{"compound": "A15 Mo₃Si", "method": "rVV10", "ΔHf [eV/atom]": -0.24, "observed": "formation enthalpy = -116.3 kJ/mol (cubic, 298 K)"}
{"compound": "Ba₃Ta₂Se₉", "space_group": "P2₁/c", "method": "r²SCAN+D4", "calculated minimum vertical gap between the valence and conduction bands [eV]": 1.56, "observed": "band gap = 1.6 eV (monoclinic Ba3TM2Se9 type, powder, 298 K, UV-vis diffuse reflectance)"}
{"compound": "cubic perovskite KMnF₃", "space_group": "Pm3̄m", "method": "HSE06+D3", "elastic constant C33 [GPa]": 130, "elastic constant C44 [GPa]": 25.7, "elastic constant C66 [GPa]": 25.7, "observed": "C44 = 25.6 GPa (perovskite, single crystal, 298 K, Brillouin light scattering)"}
{"compound": "C54 TiSi₂", "method": "revTPSS", "bulk modulus [GPa]": 157, "observed": "bulk modulus = 148.9 GPa (single crystal, Hill average of Nakamura's measured elastic constants)"}